Formula; Space group; Case; Theory; Remark; Result; lab value
Al2In13Ga9Se24; P31m; middle pair; rVV10; -; pair interaction energy E_int (negative values indicate attraction) 0.148 eV; -
AuAg₄Sn; -; (010)-oriented film, around 9 Å in thickness, indices relative to the ordered structure's axes, outermost Sn exchanged for In; HSEsol; -; vacuum work function 4.15 eV; -
PbSn2Te3; Immm; (010) surface, 9.5 Å film; SCAN+rVV10; -; E_vac − E_CBM 3.88 eV; -
TiVN2; P4/mmm; -; optPBE-vdW; -; "mean density of states in a window of roughly ±0.4 eV centred on E_F 0.712 states/eV per atom; G_VRH 168.5 GPa; VRH-averaged elastic modulus E 423.3 GPa; TiN–VN mixing energy (Fm3̄m endmembers as reference) 6.339 meV per atom; Poisson's ratio (Voigt–Reuss–Hill average) 0.256; polycrystalline P-wave velocity 9.497 km s⁻¹"; -
rhombohedral MnIn₂HfO₆; R3; neutral In vacancy (V_{In}) (site 2 of 2), relative to the pure elements, supercell of 40 atoms; PBEsol; -; E_form 1.88 eV; -
Fe₃Co₄; -; (001)-oriented film, roughly 10 Å in thickness, a {100} face of the cubic parent, outermost cobalt substituted with palladium; WC; -; vacuum work function 4.77 eV; -
La3B2N4; Immm; (100) surface, 3.6 Å film; HSE06; -; calculated band gap E_g 0.00 eV; -
hexagonal HfCu₂; P6/mmm; -; HSE06; -; calculated band gap E_g 0.00 eV; -
tetragonal CaBiO₂I; I4mm; -; PBEsol; -; E_f -1.93 eV atom⁻¹; -
rhombohedral PtNi₆(112̄0) surface; R3̄m; 5.1 Å thick layer; PBEsol; -; "mean density of states in a window of roughly ±0.2 eV centred on E_F 1.971 states/eV per atom; spin polarization near the Fermi level -80.88 %; largest single-site spin moment (m_max) 0.830 μ_B"; -
trigonal Pt₃GeBi₅; P31m; -; r²SCAN; -; volume per atom 25.4 Å³/atom; -
triclinic GaSO₃H; P1̄; -; vdW-DF-cx; -; CBM effective mass 0.90 mₑ; -
NiAs-type NbS; P63/mmc; -; PBEsol; -; volume per atom 15.1 Å³/atom; volume = 15.42 Å³/atom (diffraction)
tetragonal Al₂MoO₆(001) surface; P4₂/mnm; 4.3 Å thick layer; r2SCAN-L; doubtful: it includes the strain energy of another functional's geometry; surface formation energy 1.93 J/m2; -
monoclinic Sc₆SnGeS₄; C2/m; -; PET-OMat-S (machine-learned potential); -; "G_VRH 33.42 GPa; VRH-averaged elastic modulus E 88.67 GPa; largest normal-mode wavenumber at the simulation cell's Brillouin-zone center 322.7 1/cm; Sc₃GeS₂–Sc₃SnS₂ mixing energy (P3̄m1 endmembers as reference) 26.69 meV per atom; Poisson's ratio (Voigt–Reuss–Hill average) 0.327; polycrystalline P-wave velocity 5.561 km s⁻¹"; -
InAlPSb; P1; -; r²SCAN; -; "length of lattice vector a 4.255 Å; b 7.372 Å; lattice constant c 14.12 Å"; -